First-principles data

HSE run on rutile GeO2 (space group P42/mnm), +1.6% uniaxial strain along [110] finished: calculated energy gap = 3.6 eV; vs lab value: unstrained GeO2 (rutile, P42/mnm): band gap = 4.68 eV
PBE0 run on trigonal MgSrO2 (space group P3121, #152) finished: calculated energy gap = 5.5 eV
HSE run on PdPt2Al3 (space group P4/mmm), on the lattice of PdNi2Al3 finished: calculated energy gap = 0.0 eV
r²SCAN run on orthorhombic Ru2Ge (space group Immm, #71) finished: calculated energy gap = 0.0 eV
HSE run on CaCd2P2 (space group P-3m1) finished: calculated energy gap = 1.5 eV; vs lab value: band gap = 1.58 eV (powder, photoluminescence)
HSE run on LaRuSn3 (space group I4mm) finished: calculated energy gap = 0.0 eV; vs lab value: LaRuSn3 (Pr3Rh4Sn13 type, Pm-3n): band gap = 0 eV (a metal, no gap)
HSE03 run on monoclinic In2Cu2MgS5 (space group Cm, #8), under biaxial strain of +3% in the (010) plane finished: calculated energy gap = 0.9 eV
GW (G0W0@HSE06) run on monoclinic Li3AsSe3S (space group Cm, #8) finished: calculated energy gap = 3.5 eV
rSCAN run on trigonal V3Ti3C4Si2 (space group P3m1, #156) finished: calculated energy gap = 0.0 eV
optB88-vdW run on monoclinic BaCF (space group C2/m, #12), under biaxial strain of -1.2% in the (001) plane finished: calculated energy gap = 3.4 eV
r²SCAN run on orthorhombic Al2Ga3AsSb4 (space group Imm2, #44), uniaxially strained by -1.5% along [010] finished: calculated energy gap = 0.6 eV
HSE06+D3(BJ) run on trigonal AlGaSeS (space group P3m1, #156) finished: calculated energy gap = 2.1 eV
HSE run on tetragonal Co2FeSb (space group I4/mmm, #139) (remark: doubtful: it relaxed to a cell whose proportions differ from the given one's by over 8%) finished: calculated energy gap = 0.0 eV
HSE run on orthorhombic aluminum monoxide (AlO) (space group Imm2, #44) finished: calculated energy gap = 3.1 eV
r²SCAN run on tetragonal ordered Ba0.25Ca0.75Se (space group P4/mmm, #123) finished: calculated energy gap = 2.4 eV
HSE run on ScCo2B2 (space group Fddd) finished: calculated energy gap = 0.0 eV